According to DFT (PBE), CuPt-ordered InGaSb₂ (space group R3m) (ε_[0001] = +2.4%, uniaxial) has a volume of 33.8 Å³/atom.
At the DFT (PBEsol) level, Co₂Pt₃Ni (space group C2/m) (-1% (001) biaxial strain) shows a density of states within about 0.2 eV of the Fermi level of 1.079 states/eV per atom, a spin polarisation near the Fermi level of -63.34 %, a largest spin moment on one atom of 1.855 μB, an energy relative to the unstrained cell of 3.233 meV/atom and a mean in-plane stress, positive in tension of -4.027 GPa.
According to rSCAN, W₂Nb (space group I4/mmm) has a density of states within about 0.2 eV of the Fermi level of 0.373 states/eV per atom and a mean Fermi velocity of 8.485 10⁵ m/s.
According to PET-OMAD-S (machine-learned potential), Sn₂Ge₅Si (space group I4̄2m) (-1% (001) biaxial strain) has a volume of 24.9 Å³/atom.
According to DFT (PBE), NaLiAl₂O₄ (space group Pc) (+2% (100) biaxial strain) has a longest distance from Al to its first shell of neighbours of 1.819 Å and a strain normal to the (100) plane of -0.984 %.
At the EAM (force field) level, Fe2Co3Pt3 (space group P4mm) shows a bulk modulus of 195 GPa.
According to DFT (PBEsol), hexagonal NiTe (-0.5% (0001) biaxial strain) has a volume of 17.6 Å³/atom. As measured, unstrained NiTe (P63/mmc) has a volume of 18.15 Å³/atom (diffraction).
At the DFT (PBEsol) level, BiCoS3 (space group P4mm) shows a density of states within about 0.2 eV of the Fermi level of 0.795 states/eV per atom.
At the DFT (PBE) level, ZnNb₂Se₆ (space group P4₂/mnm) (at 4 GPa) shows a volume of 22.7 Å³/atom.
At the rev-vdW-DF2 level, CuSb₄AlTe₈ (space group C2/m) (ε_[010] = +1%, uniaxial) shows a volume of 29.7 Å³/atom.
At the rVV10 level, PbZnS2 (space group P63mc) (remark: without LO-TO splitting) shows a highest zone-center phonon of 331 cm-1.
At the DFT (PBE) level, BaPbSn₂O₆ (space group I4̄2m) (-3% (001) biaxial strain) shows a computed smallest direct gap of 1.831 eV.
According to DFT (PBE), Sr₂SnPbO₆ (space group P4/mmm) (at 6 GPa) has a change in volume of -4.313 %.
At the DFT (PBEsol) level, a 2D sheet of GeS₂ (+1.6% in-plane biaxial strain) (remark: without LO-TO splitting) shows a highest zone-center phonon of 454 cm-1.
According to MACE-MPA-0 (machine-learned potential), CdB₂TiO₆ (space group R3̄) (remark: without LO-TO splitting) has a highest zone-center phonon of 1154 cm-1.
According to AM05, CuCdSi (space group Fmmm) has a density of states within about 0.2 eV of the Fermi level of 0.321 states/eV per atom.